Calculations on the (100) surface of SrRhZn (space group P4/nmm) (6.7 Å film) with PBEsol yield a calculated band gap of 0.0 eV.
Calculations on CsC (space group Pnma) with r2SCAN+D3(BJ)-ATM yield a calculated widest gap near the Fermi level of 3.449 eV and a calculated gap between filled and empty levels of 3.449 eV.
With WC, we obtain for Au substituting for Rh (next to 9 Rh and 3 Ru) in Ru7Rh5 (space group P-6m2) (20% Au) a density of states within about 0.4 eV of the Fermi level of 1.004 states/eV per atom.
With PBEsol, we obtain for the Ni(Fe) defect in L12 FePd3 (space group Pm-3m) (25% Ni-doped) a lattice constant a of 3.816 Å, a mean distance from the doped site to its 12 nearest neighbours of 2.699 Å and a change in volume per atom of -0.814 %.
Experimentally, undoped TeO2 (P41212) has a band gap of 3.58 eV (powder, 295 K, diffuse reflectance). With HSE06, we obtain for Pd substituting for Te in alpha-TeO2 (space group P41212) (1 in 8) a calculated widest gap near the Fermi level of 1.685 eV and a calculated gap between filled and empty levels of 1.655 eV.
Calculations on Sr4CaCdN2Bi2 (space group P4/mmm) with SevenNet-l3i5 (machine-learned potential) yield an elastic constant C44 of 27.41 GPa, a Poisson's ratio (Hill average) of 0.269, a longitudinal speed of sound in a polycrystal of 3.673 km/s, a transverse speed of sound in a polycrystal of 2.065 km/s and an elastic Debye temperature of 227.8 K.
With PBEsol, we obtain for the Ta(Hf) defect (next to 6 Fe, 6 Hf and 2 Rh) in Hf6Fe5Rh (space group C2/m) (1 out of 12) a density of states within about 0.4 eV of the Fermi level of 0.673 states/eV per atom, a spin polarisation near the Fermi level of 30.25 %, a net spin moment of the cell of 2.842 μB and a largest spin moment on one atom of 0.509 μB.
With HSE06, we obtain for the LiVTiSe4(010) surface (space group Cm) (film 3.5 angstroms in thickness) (remark: doubtful: it includes the strain energy of another functional's geometry) a surface energy of 0.3 J/m2.
Experimentally, Ga (Cmce) has a work function of 4.25 eV. Calculations on the body-centered tetragonal gallium(100) surface (film 11.2 angstroms in thickness) with r2SCAN yield a work function of 4.3 eV.
With r2SCAN, we obtain for the Pb3Sn3S2Se4(10-10) surface (space group P-3m1) (film 10.9 angstroms in thickness) a mean distance to the nearest neighbour of 2.777 Å, a distance between the film's outermost nuclei of 9.788 Å and a shortest distance between two atoms of 2.675 Å.
Calculations on Ta4Te5S3 (space group Pm) with PET-OMAD-S (machine-learned potential) (remark: doubtful: it includes the strain energy of another functional's geometry) yield a formation energy of -0.6 eV/atom.
Calculations on the Cd(Al) defect in Sc9ZrAl2 (space group P4/mmm) (1 out of 4) with r2SCAN yield a lattice constant a of 4.478 Å, a lattice constant c of 13.65 Å, a mean distance from the doped site to its 12 nearest neighbours of 3.191 Å and a change in volume per atom of 0.895 %.
Calculations on the Ru(V)[0] defect (site 2 of 2) in V2Ru5Ir (space group Amm2) (calculated in a cell of 32 atoms) with r2SCAN yield a mean outward shift of the defect site's first shell of neighbours of 0.006 Å and a largest shift of a host atom of 0.035 Å.
With LDA, we obtain for the Ge(P) defect (site 1 of 3) in Ga2Al6N5P3 (space group Cm) (1 out of 9) a density of states within about 0.4 eV of the Fermi level of 0.113 states/eV per atom.
Calculations on CrPd3Au (space group C2/c) with PBEsol (remark: not the ground state) yield a shortest distance between two atoms of 2.723 Å.
Calculations on the (101) surface of TaCu5 (space group P4/mmm) (7.8 Å film) with PBEsol yield a density of states within about 0.2 eV of the Fermi level of 0.430 states/eV per atom.
With r2SCAN, we obtain for the Va(Ba)[0] defect (14-fold site) in Ba4CaAl5Sn (space group P-6m2) (calculated in a cell of 33 atoms) a density of states within about 0.4 eV of the Fermi level of 0.425 states/eV per atom.
With r2SCAN, we obtain for the Au(Ir) defect in D019 WIr3 (1 out of 18) a lattice constant a of 5.522 Å, a lattice constant c of 4.416 Å, a mean distance from the doped site to its 12 nearest neighbours of 2.775 Å and a change in volume per atom of 0.830 %.
Calculations on the Ti(Ru)[0] defect (next to 8 Ti) in Ti2Ru3IrAl2 (space group P4/mmm) (32-atom supercell, elemental reference states) with HSE06 (remark: doubtful: it includes the strain energy of another functional's geometry) yield a formation energy of 2.7 eV.
With HSE06, we obtain for the LaNiGeN(100) surface (space group P4/nmm) (film 5.7 angstroms in thickness) a calculated band gap of 0.0 eV.
Calculations on an atomically thin sheet of PoHgSe2 (space group C2/m) (3-layer) with LDA yield an ionization potential of 5.2 eV.
Calculations on the Mo(W)[0] defect in WMo5N3 (space group P3m1) (calculated in a cell of 36 atoms) with BEEF-vdW yield a density of states within about 0.4 eV of the Fermi level of 0.597 states/eV per atom.
With PBEsol, we obtain for a neutral Ge-on-Ag antisite in CaAg2GeF8 (space group Cmmm) (24-atom cell) (remark: doubtful) a net spin moment of the cell of 0.482 μB and a largest spin moment on one atom of 0.152 μB.
Calculations on a slab model of the (100) surface of Cr4Ru (~10 Å thick ({210} of the parent cubic lattice), outermost Cr replaced by W) with r2SCAN yield a density of states within about 0.2 eV of the Fermi level of 0.924 states/eV per atom.
Calculations on the HfTi2V2N5(110) surface (space group I4/mmm) (film 8.5 angstroms in thickness) with r2SCAN+SOC yield a density of states within about 0.2 eV of the Fermi level of 0.516 states/eV per atom.
With r2SCAN, we obtain for P substituting for S (next to 2 Cd, 1 Cu and 1 Ga) in CuCdGaS3 (space group Cm) (1 in 18) a calculated widest gap near the Fermi level of 0.710 eV and a calculated gap between filled and empty levels of 0.000 eV.
With r2SCAN, we obtain for the Ag(Al)[0] defect in AgAuAl2O4 (space group P-6m2) (32-atom supercell, elemental reference states) a formation energy of 9.5 eV.
Calculations on Sc2InN (space group P63/mmc) with PBEsol yield a volume of 17 Å³/atom.
With r2SCAN, we obtain for the trirutile Cr2TeO6(001) surface (film 18.3 angstroms in thickness) a surface energy of 1.6 J/m2.
With rVV10, we obtain for the Cu(Al)[0] defect in Zr3PdCu2Al3 (space group P31m) (calculated in a cell of 27 atoms) a density of states within about 0.4 eV of the Fermi level of 0.694 states/eV per atom.
With r2SCAN, we obtain for the Ge(In) defect (site 3 of 3) in In3GaAs4 (space group P-4m2) (1 out of 12) (remark: doubtful) a substitution energy of 1.3 eV.
Calculations on Si substituting for N (next to 2 Sc and 3 Y) in YSc2N3 (space group Cmcm) (1 in 18) with PBEsol yield a substitution energy of 6.1 eV.